With PBEsol, we obtain for monoclinic MnB3 (space group C2/m) a longitudinal speed of sound in a polycrystal of 9.977 km/s, a transverse speed of sound in a polycrystal of 5.745 km/s and an elastic Debye temperature of 981.8 K.
With PBEsol, we obtain for the point defect Bi_Pb in cubic Y3PbC (space group Pm-3m) (1 out of 8) a substitution energy of -0.07 eV.
With HSE06, we obtain for the point defect Hf_Ca in tetragonal Ca6YSe8 (space group I4/mmm) (1 out of 12) a substitution energy of -1.86 eV.
Calculations on orthorhombic InAu3Sn (space group Pmmn) with PET-OMat-S (machine-learned potential) yield a volume of 22.0 Å³/atom.
Calculations on tetragonal KInTe2 (space group I4/mcm) with HSE06 yield a volume of 35.4 Å³/atom. As measured, it has a volume of 33.53 Å³/atom (diffraction).
Calculations on the point defect Va_Pd^{×} in monoclinic BaPdSb2 (space group P21/m) (32-atom host supercell) with HSE06 yield a density of states within about 0.4 eV of the Fermi level of 0.331 states/eV per atom.
With PBEsol, we obtain for tetragonal BaSrTi2Sn4O12 (space group I4mm) (remark: doubtful) an electron effective mass of 0.73 m_e.
Calculations on the point defect In_Al^{×} (site 1 of 2) in tetragonal Y2In3Al3N8 (space group P-4) (32-atom host supercell) with HSE06 yield a calculated widest gap near the Fermi level of 2.123 eV and a calculated gap between filled and empty levels of 2.123 eV.
With HSE06, we obtain for the (110) surface of tetragonal InSn (space group I41/amd) (t_film = 3.4 Å) a calculated band gap of 0.00 eV. Experimentally, bulk InSn (phase not stated) has a band gap of 0 eV (a metal, no gap).
Calculations on the (110) surface of Heusler MnPd2In (t_film = 8.9 Å) with AM05 (remark: doubtful) yield a spin polarisation near the Fermi level of -21.18 %.
With HISS+SOC, we obtain for rhombohedral Sr2Ca2Pt2Pd (space group R3m) a volume of 26.7 Å³/atom.
With r2SCAN, we obtain for a (11-20) thin film of Y2PtAs2 (ca. 8 Å thick, in the ordered crystal's own setting) an electron affinity of 3.70 eV.